Calculated properties

DFT (PBE) gives Cd4Mg3ZnTe8 (space group I-4m2) (at 1.5 GPa) a me* of 0.11 m_0.
DFT (PBEsol) predicts that Al4AsSb3 (space group P-43m, No. 215) has a formation energy of -0.18 eV per atom.
PET-MAD-S 1.6 (machine-learned potential) gives A15 Ti3Ir (-0.8% axial strain in the [111] direction) a cell volume per atom of 15.6 Å³ per atom. When unstrained Ti3Ir (Pm-3n) is measured, the volume is 15.71 Å³/atom (diffraction).
DFT (PBEsol) predicts that Pb3HfNb2O9 (space group Cmmm, No. 65) (ε_biax = +2.4% in the (001) plane) has a DOS within ~0.4 eV of EF of 0.315 states/eV per atom and an average in-plane stress (tensile positive) of 8.176 GPa.
DFT (PBE) predicts that NiPdGe2Co4O8 (space group C2/m, No. 12) (remark: doubtful) has a largest local spin magnetic moment μ_spin of 0.325 Bohr magnetons.
DFT-LDA predicts that NbTi3Si2Ge2 (space group Pm, No. 6) (ε_biax = +3% in the (001) plane) has a N(EF) of 0.668 states/eV per atom.
PET-MAD-S 1.6 (machine-learned potential) predicts that InAlSb2 (space group P-4m2, No. 115) (-0.5% axial strain in the [100] direction) (remark: without LO-TO splitting) has a maximum zone-center phonon frequency (no LO-TO splitting) of 309 cm⁻¹.
r2SCAN meta-GGA gives Li2Ga (space group Cmcm) (+1% biaxial strain in the (010) plane) (remark: doubtful) a lattice parameter b of 9.277 Å, an avg. NN distance rNN of 2.635 Å, a shortest Li–neighbor distance in the first coordination shell of 2.647 Å and an out-of-plane strain normal to (010) of -0.644 %. Experimentally, Li2Ga (Cmcm) has a = 4.562, b = 9.542, c = 4.364 Å (diffraction, on the paper's own axes).
PET-OMAD-S (machine-learned potential) gives W3Mo2Si10 (space group C2/m, No. 12) (-0.5% axial strain in the [001] direction) a cell volume per atom of 13.3 Å³ per atom.
DFT (PBE) gives bromellite (beryllia) a cell volume per atom of 7.0 Å³ per atom. In the lab, BeO (P63mc) shows a volume of 6.90 Å³/atom (diffraction).
DFT (PBE) predicts that In4P3As (space group Amm2, No. 38) has a me* of 0.03 m_0.
DFT (PBE) gives Ta5Ge3 (space group I4/mcm, No. 140) (+1% axial strain in the [110] direction) an average transverse strain of -0.279 %.
PBE+D3(BJ) predicts that Ge4SSe7 (space group C2, No. 5) has a me* of 1.21 m_0.
DFT (PBE) predicts that Ni3AgCu2Bi2 (space group Pmm2, No. 25) (-0.8% axial strain in the [010] direction) has a theoretical band gap Eg of 0.00 eV.
DFT (PBEsol) predicts that chalcopyrite copper aluminum sulfide has a cell volume per atom of 18.1 Å³ per atom. In experiments on it, the volume is 18.57 Å³/atom (diffraction).
DFT (PBE) predicts that GeY2S4 (space group I-4m2, No. 119) (+0.75% axial strain in the [001] direction) has a cell parameter a of 5.497 Å, a c lattice constant of 11.08 Å, a density of 3.756 g/cm3, an avg. NN distance rNN of 2.723 Å, a shortest S–neighbor distance in the first coordination shell of 2.714 Å and a maximum first-shell S–neighbour separation r_max of 2.818 Å.
rev-vdW-DF2 gives cubic ruthenium(VIII) oxide (at p = 0.5 GPa) a cell volume per atom of 14.7 Å³ per atom.
DFT (PBE) gives Cd2AgAl (space group F-43m, No. 216) a density of 7.386 g/cm3, an avg. NN distance rNN of 2.972 Å, a cell parameter a of 6.865 Å and a ⟨dNN⟩ (Cd site, 8-fold coordination) of 2.972 Å.
WC gives L12 Ni3Pd (remark: doubtful) a DOS within ~0.2 eV of EF of 1.593 states/eV per atom and an average Fermi velocity of 2.390 10⁵ m/s.
MACE-MPA-0+D3(BJ) (machine-learned potential) predicts that In3GaP3As (space group R3m, No. 160) (ε_biax = -2% in the (0001) plane) has a cell volume per atom of 24.5 Å³ per atom.
MACE-MPA-0 (machine-learned potential) predicts that ScInN2 (space group R-3m, No. 166) ((0001) plane strained biaxially by +2%, remaining dimensions unchanged) (remark: without LO-TO splitting) has a maximum zone-center phonon frequency (no LO-TO splitting) of 531 cm⁻¹.
DFT (PBEsol) predicts that TiTaCN (space group P4/mmm, No. 123) has a cell volume per atom of 10.2 Å³ per atom.
RPBE gives Tl2MnGeTe4 (space group I-42m) a net spin moment of 0.00 Bohr magnetons per atom.
DFT (PBEsol) predicts that AlBN2 (space group P-4m2, No. 115) (remark: without LO-TO splitting) has a maximum zone-center phonon frequency (no LO-TO splitting) of 939 cm⁻¹.
DFT (PBEsol) predicts that TaNbN2 (space group P-6, No. 174) has a cell parameter a of 5.185 Å, a c lattice constant of 5.780 Å, a density of 11.17 g/cm3, an avg. NN distance rNN of 2.073 Å, a shortest Nb–neighbor distance in the first coordination shell of 2.154 Å and a maximum first-shell Nb–neighbour separation r_max of 2.160 Å.
DFT (PBE) gives Cu2AlGaS4 (space group I-4, No. 82) (ε_biax = -1% in the (001) plane) a cell volume per atom of 18.8 Å³ per atom.
r2SCAN meta-GGA gives SnSiO4 (space group Cmmm) a theoretical band gap Eg of 2.58 eV.
SevenNet-0 (machine-learned potential) predicts that ZrSi2O6 (space group C222, No. 21) (ε_biax = -1.2% in the (001) plane) has a cell volume per atom of 17.5 Å³ per atom.
r2SCAN meta-GGA gives lead zirconium oxide (PbZrO3) (space group P4mm, No. 99) (remark: doubtful: it includes the strain energy of another functional's geometry) a formation energy of -2.77 eV per atom.
PBE0@PBE gives RbYCdN2 (space group P222, No. 16) (ε_biax = -1.2% in the (100) plane) a theoretical Eg (direct) of 1.926 eV.
PBEsol0 predicts that GeSi2N4 (space group P21/m) (-3.6% biaxial strain in the (001) plane) has a theoretical band gap Eg of 5.91 eV.
DFT-LDA predicts that Cu3AsSe4 (space group I-42m) (at 3 GPa) has a theoretical band gap Eg of 0.00 eV. Experimentally, Cu3AsSe4 (I-42m) at ambient pressure has a band gap of 0.88 eV (298 K).